Formula	Symmetry	Case	Theory	Result	expt.
AgBeAuSiTe4	I-4	temperature: 300	Boltzmann equation in r2SCAN	directionally averaged lattice thermal conductivity κ_L at 300 K from the r2SCAN phonon BTE 0.53 W/m·K; lowest principal lattice thermal conductivity at 300 K from the phonon Boltzmann equation with r2SCAN force constants 0.40 W/m·K; lattice thermal conductivity anisotropy ratio κ_max/κ_min at 300 K (BTE, r2SCAN) 1.50; mean relative phonon linewidth at 300 K (BTE, r2SCAN) 6.55 %; off-diagonal share of the lattice thermal conductivity at 300 K from r2SCAN Boltzmann transport 21.54 %	-
monoclinic PbPd₃O₈	Pm, monoclinic	temperature: 300	Boltzmann equation in r2SCAN	directionally averaged lattice thermal conductivity κ_L at 300 K from the r2SCAN phonon BTE 17.90 W/m·K; minimum over directions of the r2SCAN lattice thermal conductivity (LTC) at 300 K 1.41 W/m·K; κ_ph anisotropy (most conductive over least conductive direction) at T = 300 K in r2SCAN 30.2; average frequency-normalised phonon broadening at 300 K at the r2SCAN level 0.7 %; off-diagonal share of the lattice thermal conductivity at 300 K from r2SCAN Boltzmann transport 1.78 %	-
Ca2MgS3	P-3m1	temperature: 300, grain: 20	Boltzmann equation in r2SCAN	directionally averaged lattice thermal conductivity κ_L at 300 K from the r2SCAN phonon BTE 8.85 W/m·K; lowest principal lattice thermal conductivity at 300 K from the phonon Boltzmann equation with r2SCAN force constants 8.22 W/m·K; lattice thermal conductivity anisotropy ratio κ_max/κ_min at 300 K (BTE, r2SCAN) 1.23; mean relative phonon linewidth at 300 K (BTE, r2SCAN) 1.29 %; off-diagonal share of the lattice thermal conductivity at 300 K from r2SCAN Boltzmann transport 4.23 %; r2SCAN orientationally averaged lattice thermal conductivity κ_lat for 20 nm grains at 300 K 4.7 W/m·K	-
ZnTe	-	temperature: 300, grain: 50	Boltzmann equation in r2SCAN+rVV10	directionally averaged lattice thermal conductivity κ_L at 300 K from the r2SCAN phonon BTE 20.49 W/m·K; lowest principal lattice thermal conductivity at 300 K from the phonon Boltzmann equation with r2SCAN force constants 20.49 W/m·K; lattice thermal conductivity anisotropy ratio κ_max/κ_min at 300 K (BTE, r2SCAN) 1.00; mean relative phonon linewidth at 300 K (BTE, r2SCAN) 1.07 %; off-diagonal share of the lattice thermal conductivity at 300 K from r2SCAN Boltzmann transport 0.72 %; mean phonon thermal conductivity κ_ph at 300 K and 50 nm grain size calculated using r2SCAN with van der Waals corrections 5.1 W/m·K	thermal conductivity = 18 W/(m K) (300 K)